formula, space group, case, theory, remark, result, expt.
HgMg2S2Se, "P3m1, no. 156", -, r²SCAN, -, calculated Eg 1.14 eV, -
Mo2Fe, "Fmmm, no. 69", -, GGA-PBEsol, -, calculated Eg 0.00 eV, -
In2Al5As6Sb, "R3m, no. 160", "substitutional Si impurity at the As site (Si_As) (site 3 of 6), x_Si = 16.7%", GGA-PBEsol, doubtful, cell spin magnetic moment 0.116 Bohr magnetons; maximum local spin moment 0.039 Bohr magnetons, -
Ti2Cu3Al, "P6_3/mmc, no. 194", "substitutional Ga impurity at the Al site (Ga_Al), 1 of 6 replaced", GGA-PBEsol, -, substitution energy E_sub -0.07 eV, -
NaYPO4F, "C2/m, no. 12", "substitutional Sc impurity at the Y site (Sc_Y), 1 of 4 replaced", DD-RSH-CAM, -, calculated largest Eg near the Fermi energy 9.794 eV; calculated E_gap (HOMO-LUMO) 9.794 eV, -
cubic WO3, -, "substitutional Pt impurity at the W site (Pt_W), x_Pt = 11.1%", r²SCAN, -, cell spin magnetic moment 2 Bohr magnetons; maximum local spin moment 0.137 Bohr magnetons, -
Ir4Ni, "R-3m, no. 166", -, vdW-DF, -, calculated Eg 0.00 eV, -
LiTiIrSn, F-43m, -, HSE, -, calculated Eg 1.79 eV, -
Ge2AlTaO6, "R3, no. 146", "ultrathin sheet, 2 ML", HSE, doubtful, ionization potential (IP) 6.00 eV, -
Hf3VS4Se4, "Pm, no. 6", "substitutional P impurity at the Se site (P_Se) (site 3 of 4), x_P = 25%", PBEsol+SOC, -, DOS near EF (about ±0.4 eV) 0.294 states/eV per atom; cell spin magnetic moment 0.166 Bohr magnetons; maximum local spin moment 0.205 Bohr magnetons; maximum on-site orbital magnetic moment (absolute value) 0.001 Bohr magnetons, -
Pb3S2Br2, -, "slab model of the (001) surface, ~8 Å thick, indexed on the ordered crystal's axes, outermost Br replaced by Cl", HSE, -, calculated minimum vertical band gap 2.443 eV, -
SrRh5P2, "Immm, no. 71", -, HSE, -, formation energy per atom -0.90 eV/atom, -
Cs2MgI4, I4/mmm, "(100) surface, 8.7 Å film", GGA-PBEsol, -, CBM depth below vacuum 2.57 eV, -
RbCuF3, "P4/mbm, no. 127", "neutral vacant F site (Va_F) (6-fold site), 30 atoms per supercell", HSE, -, DOS near EF (about ±0.4 eV) 0.229 states/eV per atom, -
Zr4TiZn(110), "P4/mmm, no. 123", slab thickness = 6.5 Å, r²SCAN, -, average nearest-neighbor distance ⟨dNN⟩ 2.877 Å; height difference between the highest and lowest nuclei in the film 4.683 Å; shortest interatomic distance 2.834 Å, -
Mg2Zn3Se5(100), "I-4m2, no. 119", slab thickness = 8.1 Å, HSE, -, calculated minimum vertical band gap 3.151 eV, -
Ba2ZnReO6, Fm-3m, "neutral Re vacancy, 40-atom cell", HSE, -, calculated largest Eg near the Fermi energy 0.968 eV; calculated E_gap (HOMO-LUMO) 0.000 eV; cell spin magnetic moment 3 Bohr magnetons; maximum local spin moment 0.282 Bohr magnetons, -
post-perovskite MgSiO3, -, -, SevenNet-0 (machine-learned potential), -, volume 8.4 Å3/atom, MgSiO3 (Pbca): volume 10.41 Å³/atom (diffraction)
PtNi3Ge2, P4mm, "Ga substituting for Ge (next to 5 Ni and 4 Pt), 1 in 8", r²SCAN, -, substitution energy E_sub -0.37 eV, -
Pd4Pt4Zn3, "Cm, no. 8", -, PET-OMAD-S (machine-learned potential), -, formation energy per atom -0.33 eV/atom, -
normal spinel MgGa2O4, -, -, DFT-LDA, -, volume 10.3 Å3/atom, -
BaAu2SnS4(010), "I222, no. 23", slab thickness = 11.5 Å, MS0, -, CBM depth below vacuum 4.21 eV, -
MgLa2YO, P4/mmm, "neutral La-on-Mg antisite, 40-atom cell", r²SCAN, -, average outward movement of the atoms coordinating the defect site 0.010 Å; greatest distance moved by any host atom 0.039 Å, -
In3AlO6(11-20), "P-6m2, no. 187", slab thickness = 5.1 Å, GGA-PBEsol, -, ionization potential (IP) 5.95 eV, -